crystal & symmetry & system & functional & remark & volume [Å³/atom] & experiment \\
\hline
Cs$_2$CuAgPo$_2$ & P-4m2, #115 & - & PBEsol & - & 34.9 & - \\
HT-LCO & - & +1.2% uniaxial strain along [1-100] & PBEsol+U & - & 7.9 & unstrained LiCoO2 (R-3m): volume = 8.06 Å³/atom (diffraction) \\
TaTiSi$_2$C$_4$ & P3m1, #156 & - & PBEsol & - & 11.9 & - \\
LiRhF4 & Cmmm & +2.4% uniaxial strain along [010] & r²SCAN & - & 11.3 & - \\
La$_3$YSc$_4$Sb$_4$ & I4mm, #107 & - & PET-MAD-S 1.6 (machine-learned potential) & - & 27.7 & - \\
AlB$_2$N$_3$ & P-4m2, #115 & 4.5 GPa & r²SCAN & - & 7.2 & - \\
WInO$_4$ & P2$_1$/c, #14 & - & PBEsol & - & 12.1 & - \\
Be2Sn2P3As & C2 & -2.4% biaxial strain in the (001) plane & PBEsol & - & 19.5 & - \\
CdZnTe$_2$ & P-4m2, #115 & - & vdW-DF-C09 & - & 31.7 & - \\
LaIr$_2$Zn$_2$B & P4/mmm, #123 & - & AM05 & - & 16.1 & - \\
La2YCd & P4/mmm & - & r²SCAN & doubtful: two programs disagree under PBEsol & 31.4 & - \\
cubic Cs$_2$HfBr$_6$ & - & starting from the I4/m structure & PET-OMAD-S (machine-learned potential) & - & 34.8 & - \\
WCu2Ag & P4/mmm & - & PET-MAD-S 1.6 (machine-learned potential) & - & 13.9 & - \\
RbSrAs & P4/nmm, #129 & - & WC & - & 38.7 & - \\
GeSe$_2$ & Fdd2, #43 & - & PBEsol & - & 28.9 & - \\
CaLa2Ga3 & P4/mmm & +1.2% uniaxial strain along [001] & r²SCAN & - & 26.1 & - \\
K$_3$Zn$_2$F$_7$ & I4/mmm, #139 & - & r²SCAN+D3(BJ)-ATM & - & 14.3 & volume = 14.60 Å³/atom (diffraction) \\
Mg$_2$Sc$_6$O & Fm-3m, #225 & - & r²SCAN & - & 21.0 & - \\
V2AlC & R3m & - & PET-OMAD-S (machine-learned potential) & - & 11.7 & - \\
TaW$_4$Ru & P-3m1, #164 & - & LAK & - & 16.4 & - \\
Sn$_3$Si$_4$C$_3$ & Cm, #8 & - & PBEsol & - & 16.3 & - \\
Y$_4$LaAl$_5$ & P4/mmm, #123 & - & PBEsol & - & 23.4 & - \\
ZnBi$_2$TiO$_6$ & R3, #146 & - & PBEsol & - & 12.6 & - \\
hexagonal ErSi$_2$ & - & - & HSE06 & not the ground state; doubtful & 18.6 & - \\